DFT results

Calculations on monoclinic AlGa5P3As3 in Cm (+2% [100] uniaxial strain) with HSE06@PBE yield a calculated smallest direct gap of 1.837 eV.
Calculations on tetragonal Ni6PtFe in P4/mmm (applied [100]–[001] shear of +2.25%) with DFT-PBEsol yield a near-Fermi-level density of states (DOS, window half-width ≈ 0.2 eV) of 1.228 states/eV per atom, a spin polarisation near the Fermi level of -61.82 %, a largest local magnetic moment (spin contribution) of 2.798 Bohr magnetons, an E_strain of 2.435 meV per atom and a shearing stress (τ) of 3.140 GPa.
In experiments on Li4SiO4 (P21/m), the formation enthalpy is -552.5 kcal/mol, or -2.662 eV/atom (298 K). Calculations on triclinic Li4SiO4 in P-1 with DFT-PBEsol yield an E_f of -2.45 eV per atom.
Calculations on AgAuSSe in R3m with DFT-r2SCAN yield a near-Fermi-level density of states (DOS, window half-width ≈ 0.2 eV) of 0.808 states/eV per atom and a mean Fermi velocity ⟨v_F⟩ of 4.665 10⁵ m/s.
With PET-OMat-S (machine-learned potential), we obtain for Hf2ZrC2N in P3m1 a cell volume per atom of 12.4 Å³/atom.
Experiment gives AgCa (Cmcm) a = 4.058, b = 11.457, c = 4.654 Å (diffraction, on the paper's own axes). With DFT-PBEsol, we obtain for orthorhombic AgCa in Cmcm a calculated density of 4.765 g/cm^3, a ⟨d_NN⟩ of 2.985 Å, a lattice parameter a of 3.964 Å, a lattice constant b of 11.23 Å, a cell length c of 4.630 Å and an average nearest-neighbor distance at the 2-coordinate Ag site of 2.842 Å.
Calculations on CoCu2Sn in Pmmn with PET-OMat-S (machine-learned potential) yield an E_f of 0.09 eV per atom.
Calculations on a sheet of InS with DFT-PBE yield an ionisation energy of 6.34 eV.
Calculations on SnGe in F-43m (at 6 GPa) with DFT-PBE yield a lattice parameter a of 6.006 Å, a calculated density of 5.866 g/cm^3, a ⟨d_NN⟩ of 2.601 Å, a distance from germanium to the closest atom in its first coordination shell of 2.601 Å, a longest Ge–X distance (X = first-shell neighbor) of 2.601 Å and a dilatation ΔV/V of -9.820 %.
Calculations on orthorhombic GaIn3P2As2 in Amm2 (at 2 GPa) with HSE06@PBE yield a calculated E_gap of 0.97 eV.
With DFT (LDA), we obtain for hexagonal close-packed La ((0001) plane strained biaxially by -1.6%) (remark: doubtful) an E_strain of 3.071 meV per atom.
Experiment gives WCaO4 (I41/a) a density of 6.12 g/cm³ (scheelite, X-ray density) and a = 5.244, c = 11.375 Å (scheelite, 303 K, X-ray powder diffraction). With DFT-PBE, we obtain for tetragonal WCaO4 in I4_1/a a calculated density of 5.875 g/cm^3, a ⟨d_NN⟩ of 1.919 Å, a lattice parameter a of 5.315 Å, a cell length c of 11.52 Å and an average nearest-neighbor distance at the 4-coordinate W site of 1.809 Å.
Calculations on monoclinic SnGe7Se5Te3 in Pm ((001) plane strained biaxially by +3%) with rev-vdW-DF2 yield a lattice parameter a of 9.087 Å, a lattice constant b of 4.185 Å, a cell length c of 12.24 Å, a calculated density of 5.400 g/cm^3, a ⟨d_NN⟩ of 2.654 Å and a distance from selenium to the closest atom in its first coordination shell of 2.557 Å.
Calculations on a sheet of YI3 with LAK yield an ionisation energy of 6.93 eV.
Calculations on orthorhombic Li2K2GeSe4 in Fddd with HSEsol yield a calculated smallest direct gap of 2.236 eV.
Calculations on O3-type CrNaS2 in R-3m (biaxially strained by -3% in the (0001) plane, cell otherwise fixed) with DFT-PBEsol yield a net magnetization of 0.75 Bohr magnetons per atom.
Calculations on monoclinic NiPt2PdSi4 in Pm (using the CoPt2NiSi4 cell parameters) with DFT-PBEsol yield a near-Fermi-level density of states (DOS, window half-width ≈ 0.2 eV) of 0.269 states/eV per atom.
Calculations on orthorhombic Al2LiNaSe4 in C222_1 with DFT-PBEsol yield an electron effective mass of 0.25 m_e.
Calculations on Mg4CdZnO6 in P2/m with HSE06@PBE yield a calculated E_gap of 4.32 eV.
Calculations on rhombohedral ordered PbSe0.25Te0.75 in R-3m (+1.5% [11-20] uniaxial strain) with rev-vdW-DF2 yield an E_strain of 1.094 meV per atom and a uniaxial stress (tension positive) of 0.683 GPa.
With DFT-r2SCAN, we obtain for AgCr5O8 in Pmna a largest local magnetic moment (spin contribution) of 3.030 Bohr magnetons.
Calculations on trigonal PbSi5C6 in P3m1 with HSE06@PBE yield a calculated E_gap of 0.86 eV.
With DFT-PBEsol, we obtain for HfZr2TiO8 in Pm (-2.25% biaxial strain in the (100) plane, other dimensions held) (remark: doubtful) an electron effective mass of 3.28 m_e.
With SevenNet-0 (machine-learned potential), we obtain for monoclinic TaBi2SbO8 in Cm ((010) plane strained biaxially by +1.5%) an E_strain of 2.381 meV per atom and a mean in-plane stress σ_∥ (positive = tensile) of 1.705 GPa.
Calculations on tetragonal MgCaS2 in P4/mmm with DFT-PBEsol yield a Voigt–Reuss–Hill shear modulus of 45.62 GPa, an E_Hill of 111.9 GPa, an elastic stiffness coefficient c11 of 127.1 GPa, an elastic stiffness coefficient c12 of 47.45 GPa and an elastic stiffness coefficient c13 of 29.96 GPa.
Calculations on NaCl-type GaP with GFN1-xTB (tight binding) yield an energy relative to wurtzite of 341.6 meV per atom.
Calculations on monoclinic HgPtO2 in P2_1/c with DFT-PBE (remark: doubtful: it includes the strain energy of another functional's geometry) yield an E_f of -0.29 eV per atom.
With PET-OMat-S (machine-learned potential), we obtain for monoclinic Hg6STe5 in Cm a cell volume per atom of 35.2 Å³/atom.
With optB88-vdW, we obtain for tetragonal Mn2ScLiO4 in P4/mmm (using the LiScFe2O4 cell parameters) a near-Fermi-level density of states (DOS, window half-width ≈ 0.2 eV) of 0.286 states/eV per atom, a spin polarisation near the Fermi level of -44.87 % and a largest local magnetic moment (spin contribution) of 2.933 Bohr magnetons.
Calculations on trigonal ordered AlSe0.25S0.75 in P3m1 with PBEsol+D3(BJ) yield an electron effective mass of 0.50 m_e.
With DFT-PBE, we obtain for a sheet of ordered Mo0.5W0.5S2 (uniaxially strained in-plane by +1.5%, normal to a shortest lattice vector) a resulting in-plane strain in the transverse direction of -0.324 %.
Calculations on AlB3N4 in Pmm2 (at 1.5 GPa) with r²SCAN+D3(BJ) yield a cell volume per atom of 9.6 Å³/atom.